## IrCaO3 (space group Cmcm)
DFT-PBE results
unit-cell parameter a: 3.209 Å
length of lattice vector b: 9.854 Å
length of lattice vector c: 7.353 Å
density ρ: 8.008 g/cm^3
average nearest-neighbour interatomic distance: 2.087 Å
mean separation ⟨d⟩ between calcium and its 8 closest neighbors: 2.464 Å
lab value: a = 3.135, b = 9.876, c = 7.295 Å (2 K, diffraction, on the paper's own axes)

## Al5W (space group P6_322)
DFT-PBEsol results
unit-cell parameter a: 4.874 Å
length of lattice vector c: 8.820 Å